{"formula": "Mg16Nb31SbO96", "sg": "P1", "xc": "r2SCAN meta-GGA", "calculated density [g cm⁻³]": 5.01, "decomposition energy ΔE_d (compound minus competing phases) [meV atom⁻¹]": 3, "cohesive energy [eV atom⁻¹]": 6.44}
{"formula": "Ni3(BO3)2", "sg": "Pnnm", "case": "neutral vacancy on the oxygen sublattice (V_O)", "xc": "r2SCAN meta-GGA", "change in total cell magnetization due to one vacancy [Bohr magnetons]": 0.00}
{"formula": "CdAu2GeTeSe3", "sg": "Cm", "xc": "HSE06 hybrid DFT", "theoretical band-gap energy [eV]": 0.4}
{"formula": "HgZn2S3", "sg": "Cc", "xc": "HSE06 hybrid DFT", "theoretical direct gap E_g^dir [eV]": 2.15}
{"formula": "Ti3Ta2B6(131) surface", "sg": "Cmmm", "xc": "r2SCAN meta-GGA", "surface formation energy [J/m2]": 3.2}
{"formula": "defect chalcopyrite HgGa2Se4", "sg": "I-4", "xc": "r2SCAN meta-GGA", "optical dielectric constant calculated with r2SCAN": 7.60}
{"formula": "GaTi15O32", "sg": "P-4m2", "xc": "r²SCANh", "theoretical band-gap energy [eV]": 0.3}
{"formula": "A15 Mo3Ge", "xc": "r2SCAN meta-GGA", "equilibrium crystal shape (ECS) elongation": 1, "flatness of the Wulff construction": 1, "fraction of the Wulff shape covered by the predominant {hkl} family [%]": 43, "weighted surface energy of the Wulff shape [J/m2]": 2.514, "E_f of a 5 nm nanoparticle [eV atom⁻¹]": 0.135, "sphericity of the Wulff shape": 0.97}
{"formula": "CdZnSe2", "sg": "P-4m2", "xc": "HISS", "theoretical E_g (HISS) [eV]": 2.24, "theoretical difference between the lowest direct and fundamental band gaps (E_dir − E_g) in HISS [eV]": 0.00, "expt.": "CdZnSe2 (alloy, F-43m): band gap = 2.1 eV (experimental value quoted from Adachi's 2009 compilation)"}
{"formula": "Zr3SiO8", "sg": "I-42m", "case": "neon interstitial defect (Ne_i)", "xc": "r2SCAN meta-GGA", "binding energy of an extra neon atom to the host lattice [eV]": -2.97, "V(host + one Ne atom) − V(host) [Å3]": 8.3, "ΔM_tot of the cell on adding one Ne atom [Bohr magnetons]": 0.00}
{"formula": "YSi2(21-30) surface", "sg": "P6/mmm", "xc": "r2SCAN meta-GGA", "surface formation energy [J/m2]": 0.6}
{"formula": "RbPaO3(110) surface", "sg": "Pm-3m", "xc": "r²SCAN+rVV10", "surface formation energy [J/m2]": 1.2}
{"formula": "BaB2Se6", "sg": "Cmce", "xc": "DD-RSH-CAM with spin-orbit coupling", "theoretical E_g^dir − E_g (DD-RSH-CAM) [eV]": 0.00}
{"formula": "ScAg3Zn8", "sg": "Pm-3m", "xc": "r2SCAN meta-GGA", "calculated density [g cm⁻³]": 7.67, "decomposition energy ΔE_d (compound minus competing phases) [meV atom⁻¹]": 74, "cohesive energy [eV atom⁻¹]": 2.13, "DOS at E_F [per eV per atom]": 0.47}
{"formula": "NdNbO4", "sg": "C2/c", "xc": "r2SCAN meta-GGA", "remark": "4f moments left out", "net magnetization [μB per atom]": 0.0}
{"formula": "YZr26P27", "sg": "Fm-3m", "xc": "a learned potential, Reuss's bound at 300 K, on a structure that the potential relaxed and DFT didn't", "Reuss bulk modulus at 300 K from a machine-learning interatomic potential [GPa]": 142.3}
{"formula": "Mg3TeSe2", "sg": "Cc", "xc": "r²SCAN+rVV10", "calculated density [g cm⁻³]": 3.51, "decomposition energy ΔE_d (compound minus competing phases) [meV atom⁻¹]": 24, "cohesive energy [eV atom⁻¹]": 3.52}
{"formula": "Ga4GeSb2Te", "sg": "I-42m", "xc": "r²SCAN+rVV10, without spin-orbit coupling, averaged at 300 K, over all directions", "mean hole effective mass m_h* [m_0]": 0.29}
{"formula": "Ag3Au3In(0001) surface", "sg": "P63/m", "xc": "the study of adsorption in HSE06+D4 (starting from r²SCAN's structures)", "HSE06+D4 adsorption energy of hydrogen [eV]": 0.06, "HSE06+D4 adsorption energy of chlorine [eV]": -0.68, "HSE06-D4 adsorption energy of H relative to that of Cl [eV]": 0.74}
{"formula": "CdNb15N16", "sg": "Fmm2", "xc": "r2SCAN meta-GGA", "net magnetization [μB per atom]": 0.0}
{"formula": "Ac3Pt4Ga4", "sg": "Immm", "case": "(114) surface", "xc": "r2SCAN meta-GGA", "hydrogen adsorption energy calculated with the r²SCAN functional [eV]": -0.44, "oxygen adsorption energy calculated with the r²SCAN functional [eV]": -2.12, "E_ads(H) − E_ads(O) (r2SCAN) [eV]": 1.68}
{"formula": "HfTi3N4", "sg": "Pm-3m", "case": "fluorine interstitial defect (F_i)", "xc": "r2SCAN meta-GGA", "V(host + one F atom) − V(host) [Å3]": 14.7, "ΔM_tot of the cell on adding one F atom [Bohr magnetons]": 0.00}
{"formula": "Sc6MoO12", "sg": "R-3", "xc": "DD-r²SCANH with spin-orbit coupling", "difference between the lowest direct and fundamental band gaps (E_dir − E_g) in DD-r2SCANH [eV]": 0.09}
{"formula": "LaPd3Si2", "sg": "C2/m", "xc": "r2SCAN meta-GGA", "calculated density [g cm⁻³]": 8.05, "decomposition energy ΔE_d (compound minus competing phases) [meV atom⁻¹]": 7, "cohesive energy [eV atom⁻¹]": 5.16, "DOS at E_F [per eV per atom]": 0.44}
{"formula": "Ag2CdSiTeSe3", "sg": "Cm", "xc": "r²SCAN+rVV10", "calculated density [g cm⁻³]": 5.63, "decomposition energy ΔE_d (compound minus competing phases) [meV atom⁻¹]": 62, "cohesive energy [eV atom⁻¹]": 3.22}
{"formula": "Y3InN2(0001) surface", "sg": "P63/mmc", "xc": "r2SCAN meta-GGA", "remark": "on the Y side of (0001), nearest to Y", "energy barrier for dissociating gaseous H2 on the surface (r²SCAN) [eV]": 0.14, "transition-state (TS) energy for H2 splitting at the r2SCAN level [eV]": 0.14}
{"formula": "cristobalite-type BAsO4", "sg": "I-4", "xc": "derived from HSE06, and from the study of doping limits (r²SCAN, against HSE06's band edges)", "doping-limit window width [eV]": 3.82}
{"formula": "CuGe12Si16P3", "sg": "P1", "xc": "r2SCAN meta-GGA", "shear modulus [GPa]": 62, "modulus of elasticity in tension [GPa]": 149}
{"formula": "K2HgSnTe4", "sg": "I-42m", "case": "temperature: 300", "xc": "r²SCAN+rVV10", "lattice thermal conductivity along the most conductive direction at 300 K (BTE, r2SCAN) [W m⁻¹ K⁻¹]": 1.11, "mean κ_lat at 300 K with no phonon–isotope scattering (r2SCAN phonon BTE) [W m⁻¹ K⁻¹]": 0.74, "four-phonon (4ph) share of scattering among the phonons responsible for heat transport at 300 K from the Peierls–Boltzmann equation in r2SCAN [%]": 12.6, "r2SCAN BTE mean free path Λ_50 at 50% thermal conductivity accumulation at 300 K [nm]": 13.8, "aa component of the lattice thermal conductivity tensor at 300 K (BTE with r2SCAN force constants) [W m⁻¹ K⁻¹]": 0.55, "phonon thermal conductivity along b at 300 K from r²SCAN Boltzmann transport calculations [W m⁻¹ K⁻¹]": 0.55}
{"formula": "Ba24CrSn7O40(101) surface", "sg": "I-4", "xc": "r2SCAN meta-GGA", "surface formation energy [J/m2]": 0.8}
{"formula": "MnFe14Al", "sg": "Cmmm", "xc": "r2SCAN meta-GGA", "average volume per atom [Å³ per atom]": 12}
{"formula": "K2SO3", "sg": "P-3m1", "xc": "HSE06 hybrid DFT", "net magnetization [μB per atom]": 0.0}